Compound	Space group	System	experimental value	Method	Remark	Result
cubic ZrPbO3	-	-	ZrPbO3 (Pbam): volume 14.25 Å³/atom (300 K, diffraction)	DFT-r2SCAN	-	volume 14.4 Å3/atom
HfTiO4	P-4m2	-	-	revPBE	doubtful	electron effective mass 1.17 m₀
orthorhombic Zr2NbScF6	Amm2, no. 38	at 1.5 GPa	-	HSE03	-	computed energy gap 0.00 eV
alpha-FeBiO3	-	+1.2% biaxial strain in the (0001) plane	FeBiO3 (perovskite): saturation moment per atom 0.01 μB (in a saturating field, 5 K, weak ferromagnetism of canted antiferromagnet, epitaxial film, SQUID magnetometry)	DFT-PBE	-	magnetic moment 0.00 Bohr magnetons per atom
hexagonal In5Hg	P-6m2, no. 187	-	-	DFT-PBEsol	-	formation energy per atom 0.00 eV atom⁻¹
rhombohedral In6AgAu	R-3m, no. 166	-	-	DFT-PBEsol	doubtful: it includes the strain energy of another functional's geometry	formation energy per atom 0.07 eV atom⁻¹
AgTlSe	Pnma	on the lattice of AgTlTe	-	r2SCAN+SOC	doubtful: the gap is so narrow that the bands may be crossed or inverted	computed E_g (direct) 0.119 eV
trigonal WNbSSe3	P3m1, no. 156	+1% biaxial strain in the (0001) plane	-	r2SCAN+D3(BJ)	-	out-of-plane strain normal to (0001) -0.304 %
Al5P3N2	R3m	-	-	MACE-MPA-0 (machine-learned potential)	-	lowest q = 0 optical phonon frequency ν_opt (minus sign if imaginary) 70.21 1/cm
hexagonal GaNaS2	P-6m2, no. 187	on the lattice of InGaS2	-	PBE+D3(BJ)	-	computed energy gap 0.00 eV
tetragonal ZrHfSi2O8	I-4m2, no. 119	+2% uniaxial strain along [001]	-	DFT-PBE	-	average Poisson strain -0.624 %
β-SbO2	C2/c	-0.8% uniaxial strain along [001]	unstrained SbO2 (Pna21): band gap 3.26 eV (powder, UV-vis absorption at room temperature)	HSE06@PBE	-	computed E_g (direct) 3.350 eV
monoclinic InLiBr2I2	P2/m, no. 10	+2% biaxial strain in the (100) plane	-	GW (G₀W₀@PBE)	-	computed energy gap 2.79 eV
tetragonal TiPbO3	-	-	-	GW (G₀W₀@PBE)	-	computed E_g (direct) 3.799 eV
gray selenium (Se)	-	+1.6% uniaxial strain along [11-20]	-	PBE+D3(BJ)	-	average Poisson strain -0.368 %
hexagonal BiI	P63/mmc, no. 194	-	BiI (C2/m): band gap 0.17 eV (roughly, a direct gap, at 80 K, by angle-resolved photoemission, on a single crystal)	DFT (LDA)	-	computed energy gap 0.00 eV
SnSi2	P6/mmm	-	-	DFT-PBEsol	doubtful: it includes the strain energy of another functional's geometry	formation energy per atom 0.36 eV atom⁻¹
orthorhombic WNb3O8	Cmmm, no. 65	-	-	DFT-r2SCAN	-	d_max from Nb to its first coordination shell 2.101 Å
tetragonal Tl2Ni3CrSe4	P-4m2, no. 115	-	-	rev-vdW-DF2	-	magnetic moment 0.23 Bohr magnetons per atom
ilmenite-type NiMnO3	R-3, no. 148	+1.5% uniaxial strain along [1-100]	unstrained NiMnO3 (R-3): ordered moment 2.2 μB (for Mn, neutron diffraction)	DFT-r2SCAN	not the ground state	largest local magnetic moment (spin contribution) 3.032 Bohr magnetons
monoclinic Mg5CdTe6	C2, no. 5	+2% uniaxial strain along [010], other dimensions held	-	DFT-r2SCAN	-	harmonic mean of the directional hole effective masses 0.572 m₀
orthorhombic WGdC4	Pbam, no. 55	-	-	PBE+U	-	lattice constant a 7.037 Å; cell length b 12.65 Å; lattice parameter c 2.973 Å
orthorhombic Ta2O5	Pmm2, no. 25	-	-	DFT-PBEsol	-	harmonic mean of the directional hole effective masses 1.839 m₀
orthorhombic Nb2TaK3O9	Cmmm, no. 65	+1% uniaxial strain along [010]	-	DFT-PBEsol	doubtful	harmonic mean of the directional hole effective masses 1.453 m₀
MgZn3O4	Cc	-	Mg0.25Zn0.75O (alloy, wurtzite, P63mc): band gap 3.8 eV (film, 300 K, optical absorption)	HSE06@PBE	-	computed energy gap 3.15 eV
trigonal Mo2W2SeTe7	P3m1, no. 156	-1% biaxial strain in the (0001) plane	-	rev-vdW-DF2	-	out-of-plane strain normal to (0001) 0.485 %
tetragonal BiScO2Se	I4mm, no. 107	-	-	RPBE	-	computed E_g (direct) 1.952 eV
tetragonal Co6NbTa	P4/mmm, no. 123	-	-	DFT-PBE	-	lattice constant a 3.637 Å; lattice parameter c 7.274 Å; calculated density 10.83 g/cm^3; mean nearest-neighbour (NN) spacing 2.570 Å
rutile NiF2	P42/mnm, no. 136	+0.8% biaxial strain in the (001) plane	unstrained NiF2 (P42/mnm): band gap 9.0 eV	DFT-r2SCAN	-	computed E_g (direct) 3.066 eV
rhombohedral GaInO3	R3c, no. 161	-	-	DFT-PBE	-	formation energy per atom -1.66 eV atom⁻¹
GeSiO4	I-4	-3% biaxial strain in the (001) plane	-	rSCAN	doubtful: it includes the strain energy of another functional's geometry	elastic strain energy 3.979 meV/atom
orthorhombic ZrHfMg2O6	Amm2, no. 38	at 12 GPa	-	PET-OMAD-S+D3(BJ) (machine-learned potential)	-	volume 12.5 Å3/atom